First-principles data

PW91 predicts that MgLiSn [F-43m, #216] has a formation energy from the elements of -0.12 eV/atom.
Measurements on Ga3AlN4 (alloy, P63mc) find a band gap of 3.95 eV (film, 106 nm, 300 K, spectroscopic ellipsometry). WC gives Ga3AlN4 [P3m1, #156] (+1.6% uniaxial strain along [0001]) a calculated minimum direct band gap of 2.171 eV.
DFT-LDA predicts that HfSi2O6 [C222] has a calculated band-gap energy of 4.76 eV.
HSE06@PBE gives MgHgW2O8 [P2, #3] a calculated minimum direct band gap of 4.149 eV.
optB86b-vdW predicts that MnPtGa [P63/mmc, #194] (-2.4% biaxial strain in the (0001) plane, other dimensions held) has a density of states within about 0.2 eV of the Fermi energy of 0.560 states/eV per atom, a degree of spin polarisation around EF of -36.52 %, a highest spin moment of any atom of 3.155 μ_B, a strain-induced change in total energy of 24.37 meV atom⁻¹ and a mean in-plane normal stress in the tension-positive convention of -11.76 GPa.
r²SCAN gives HZO (HfZrO4) [Pmmn, #59] a calculated band-gap energy of 4.78 eV.
GGA-PBE gives tungsten triselenide (WSe3) [P6/mmm, #191] an elastic stiffness coefficient c33 of 151.0 GPa and an elastic stiffness coefficient c44 of 13.80 GPa.
r²SCAN gives Ba2Cu2CS [P-6m2, #187] a density of states within about 0.2 eV of the Fermi energy of 0.189 states/eV per atom.
When unstrained Fe2P (P-62m) is measured, the ordered moment is 1.7 μB (single crystal, for Fe, 77 K, polarized neutron diffraction at liquid-nitrogen temperature). PW91 predicts that Fe2P [Fm-3m] (on the lattice of Ir2P) has a density of states within about 0.2 eV of the Fermi energy of 1.473 states/eV per atom, a mean Fermi velocity ⟨vF⟩ of 2.198 10⁵ m/s, a degree of spin polarisation around EF of -74.18 % and a highest spin moment of any atom of 1.370 μ_B.
HSE predicts that SiGe [P3m1, #156] has a calculated minimum direct band gap of 1.142 eV.
vdW-DF-C09 gives Y2Sc3N5 [R-3m, #166] a formation energy from the elements of -2.33 eV/atom.
HSE gives La4TeS3O4 [Cm] (+1% biaxial strain in the (100) plane) a calculated band-gap energy of 1.61 eV.
GGA-PBE predicts that Sn3SiC4 [P-43m, #215] (P-43m order) has a mean atomic volume of 14.7 Å³ per atom.
GGA-PBE gives cesium hexafluoroarsenate (CsAsF6) [R-3, #148] a density of 3.384 g/cc, an average nearest-neighbour interatomic distance of 1.981 Å and a mean Cs-site bond distance (CN = 6) of 3.333 Å.
DFT-LDA gives Ge3Si [P3m1] a formation energy from the elements of 0.02 eV/atom.
Experiment gives unstrained Li2SrSnS4 (I-42m) a volume of 21.94 Å³/atom (296 K, diffraction). GGA-PBE predicts that Li2SrSnS4 [I-42m, #121] (+1.2% uniaxial strain along [100]) has a mean atomic volume of 22.8 Å³ per atom.
GGA-PBE predicts that AlCNi3 [Pm-3m, #221] (-2.25% biaxial strain in the (001) plane, other dimensions held) has a density of states within about 0.2 eV of the Fermi energy of 0.403 states/eV per atom, a strain-induced change in total energy of 18.75 meV atom⁻¹ and a mean in-plane normal stress in the tension-positive convention of -12.74 GPa.
GGA-PBEsol predicts that GeSi3O8 [Immm] (+3% biaxial strain in the (010) plane) has an a-axis lattice constant of 5.627 Å, a unit-cell edge length b of 5.934 Å, a c-axis lattice parameter of 6.221 Å, a density of 4.555 g/cc, an average nearest-neighbour interatomic distance of 1.807 Å and a shortest Si nearest-neighbour distance of 1.778 Å.
GGA-PBEsol predicts that tetragonal barium titanate [P4mm, #99] (-0.5% uniaxial strain along [001]) has a lowest q = 0 optical phonon frequency ν_opt (minus sign if imaginary) of -131.5 cm⁻¹.
DFT-LDA gives TiTaWMo [Cmm2, #35] (-0.8% biaxial strain in the (010) plane) a mean atomic volume of 15.6 Å³ per atom.
Experiment gives Al2Cu (C16, I4/mcm) a density of 4.357 g/cm³. GGA-PBEsol predicts that fluorite-type Al2Cu (started as Fm-3m) has an a-axis lattice constant of 5.738 Å, a density of 4.131 g/cc, an average nearest-neighbour interatomic distance of 2.485 Å and a minimum distance from Cu to any other atom of 2.485 Å.
HSE06@PBE gives Mg3Zn5O8 [P3m1, #156] (+1% uniaxial strain along [1-100]) a calculated minimum direct band gap of 2.897 eV.
GGA-PBEsol gives CuInPI [I212121, #24] (+3% biaxial strain in the (100) plane, other dimensions held) a strain-induced change in total energy of 12.69 meV atom⁻¹ and a mean in-plane normal stress in the tension-positive convention of 2.481 GPa.
PET-MAD-S 1.6 (machine-learned potential) gives HfSi2C2Sn [P3m1, #156] (remark: without LO-TO splitting) a maximum zone-center phonon frequency (no LO-TO splitting) of 795 cm⁻¹.
GGA-PBEsol predicts that In2PAs [Pm] has a mean atomic volume of 26.8 Å³ per atom.
PET-OMat-S (machine-learned potential) gives La3MnBr3 [Pm-3m, #221] (remark: not the ground state) a mean atomic volume of 31.9 Å³ per atom.
HSE gives K2RbBiCl6 [Fm-3m, #225] (at 3 GPa) a calculated minimum direct band gap of 4.887 eV.
GGA-PBEsol gives Ge7Si3 [R3m] a hole conductivity effective mass (directional harmonic mean) of 0.065 m₀.
r²SCAN gives a 2D form of Sb4S3Se3 (+2% biaxial strain in its plane) a calculated minimum direct band gap of 1.341 eV.
PET-OMat-S (machine-learned potential) gives Ga3As2Sb [F222, #22] (I-4m2 order) a mean atomic volume of 25.8 Å³ per atom.
DFT-LDA predicts that rutile tin dioxide (+1.5% biaxial strain in the (001) plane) has a lowest q = 0 optical phonon frequency ν_opt (minus sign if imaginary) of 120.1 cm⁻¹.
HSE06@PBE gives KLiTa2O6 [R3, #146] a calculated band-gap energy of 4.46 eV.